{"formula": "Li₄ScOsO₆", "sg": "No. 5", "xc": "r2SCAN meta-GGA", "hole band mass in a direction inclined at 8° to [100] [m_0]": 4.0, "b-axis hole effective mass [m_0]": 7.5, "hole effective mass at 8 degrees from the direction perpendicular to the ab plane [m_0]": 7.8}
{"formula": "Ti₅Sb", "sg": "No. 189", "xc": "r2SCAN meta-GGA", "magnetic polarization J [T]": 0.004, "degree of spin polarisation at the Fermi energy [%]": -9}
{"formula": "MnScInS₃", "sg": "No. 62", "xc": "r2SCAN meta-GGA", "formation energy per atom [eV per atom]": -1.34}
{"formula": "Ca₃RhAg", "sg": "No. 69", "xc": "r2SCAN meta-GGA", "interband ε2 at 0.5 eV": 45, "interband ε2 at 0.75 eV": 35, "interband ε2 at 1 eV": 30, "interband ε2 at 1.25 eV": 25, "interband ε2 at 1.5 eV": 18, "interband ε2 at 2 eV": 11}
{"formula": "Pd₆InSb", "sg": "No. 123", "xc": "r2SCAN meta-GGA", "average Bader volume per Pd atom [Å^3]": 16.2, "average Bader volume per In atom [Å^3]": 14.8, "average Bader volume per Sb atom [Å^3]": 16.8}
{"formula": "IrSbSe", "sg": "No. 29", "xc": "r2SCAN meta-GGA", "electric field gradient Vzz at Sb [×10²¹ V/m²]": 40.6, "quadrupole asymmetry parameter for antimony": 0.04, "abs(CQ) for Sb [MHz]": 533, "highest Sb NQR frequency [MHz]": 160, "electric field gradient Vzz at Se [×10²¹ V/m²]": 4.62, "quadrupole asymmetry parameter for selenium": 0.36}
{"formula": "Na₃LaMn₃O₃(AsO₄)₃", "sg": "No. 176", "xc": "r²SCAN+U", "V/N [Å3/atom]": 13.2, "measured": "volume 13.03 Å³/atom (293 K, diffraction)"}
{"formula": "Tl₂ScSnSe₄", "sg": "No. 10", "xc": "r²SCAN+rVV10", "first-neighbor distance r(Sc–Se) [Å]": 2.73, "first-neighbor distance r(Sn–Se) [Å]": 2.82, "first-neighbor distance r(Tl–Se) [Å]": 3.20}